Computed values

Rb3Ca2Cl7 (space group I4/mmm) by LDA => harmonic mean of the directional hole effective masses 2.032 m_e
AlPb3 (space group P-6m2), at the lattice parameters of In3Al by PBE => mean NN distance 3.132 Å, average distance from the Pb site to its 12 nearest neighbors 3.307 Å
Ru2Mg3 (space group P4132), +0.5% isotropic strain within the (001) plane by PBE => N(E) within ~0.4 eV of E_F 0.531 states/eV per atom, total energy per atom referenced to zero strain 0.379 meV atom⁻¹, average of the two in-plane principal stresses (tension taken as positive) 0.811 GPa
HfPt2SSe5, sheet, -2% uniaxial strain along a shortest lattice vector by PW91 (remark: doubtful) => electron affinity (EA) 4.76 eV
PdNiSi2 (space group Pmn21), -2.4% biaxial strain in the (010) plane by PBEsol => N(E) within ~0.2 eV of E_F 0.294 states/eV per atom, total energy per atom referenced to zero strain 12.73 meV atom⁻¹, average of the two in-plane principal stresses (tension taken as positive) -5.930 GPa
LaNi2As2 (space group I4/mmm) by rVV10 => cell volume per atom 18.2 Å3/atom
BaBr2 (barium dibromide) (space group Fm-3m), at the lattice parameters of BaCl2 by PBEsol => low-frequency dielectric constant 6.5
Al2BiScO6 (space group R3), +1.6% strain along [1-100], no Poisson relaxation by PBE => electron effective mass 0.65 m_e
Pd3CoSi4 (space group Pm), +2.4% (001) biaxial strain, out-of-plane dimension fixed by PBEsol => mean NN distance 2.375 Å, shortest bond length from Si to its first coordination sphere 2.326 Å, longest center-to-vertex distance in the Si coordination polyhedron 2.955 Å
ordered W0.5Mo0.5O3 (space group P4cc) by PBEsol (remark: doubtful) => harmonic mean of the directional hole effective masses 1.816 m_e
rock-salt lead monotelluride, +2.4% axial strain in the [001] direction by r2SCAN (remark: without LO-TO splitting) => ω_max(Γ) 30 cm^-1 [lab value: unstrained PbTe (rocksalt, Fm-3m): highest zone-centre phonon 25.81 cm⁻¹ (single crystal, 100 K, inelastic neutron scattering)]
Ni2CoPd (space group P4/mmm) by PBE => cell volume per atom 12.1 Å3/atom